First-principles data

Formula, Symmetry, Case, Method, Calculated minimum direct energy gap [eV], expt.
AlGaS3, Cm, "(010) slab, t_film = 7.2 Å", PBE+D3(BJ), 1.390, -
BiTeI, P6_3mc, -, PBE0@PBE, 2.297, BiTeI (P-3m1): band gap = 0.38 eV
NaMgF3, Pnma, "(100) surface, 5.5 Å film", PBEsol, 5.868, -
AlGaNP, Cm, "(010) slab, t_film = 7.0 Å", PBEsol, 0.968, -
Al2CTe, -, "(11-20) film, about 7 Å thick (on the ordered crystal's own axes), with Se for the outermost Te", LDA, 0.871, -
rutile MgF2, P4_2/mnm, "(100) slab, t_film = 4.6 Å", PBEsol, 6.576, bulk MgF2 (P42/mnm): band gap = 12.4 eV (reflectance)
Ga3In3Se2Te4, Cm, "nanosheet, 1 monolayer", HSE06@PBE, 2.077, -
rutile TiO2, P4_2/mnm, "(001) slab, t_film = 8.8 Å", PBEsol, 2.534, "bulk TiO2 (rutile, P42/mnm): smallest direct gap = 3.2 eV"
HgTe, P3221, "(10-10) surface, 17.8 Å film", WC, 0.906, bulk HgTe (F-43m): band gap = 0.0 eV (300 K)
3R-MoSe2, R3m, -, PBE0@PBE, 2.680, MoSe2 (P63/mmc): smallest direct gap = 1.54 eV (spectroscopic ellipsometry)
GaAl3PAs3, R3m, "(11-20) surface, 8.0 Å film", PBE, 1.516, -
wolframite TaInO4, P2/c, "(001) slab, t_film = 10.3 Å", PBEsol, 2.702, -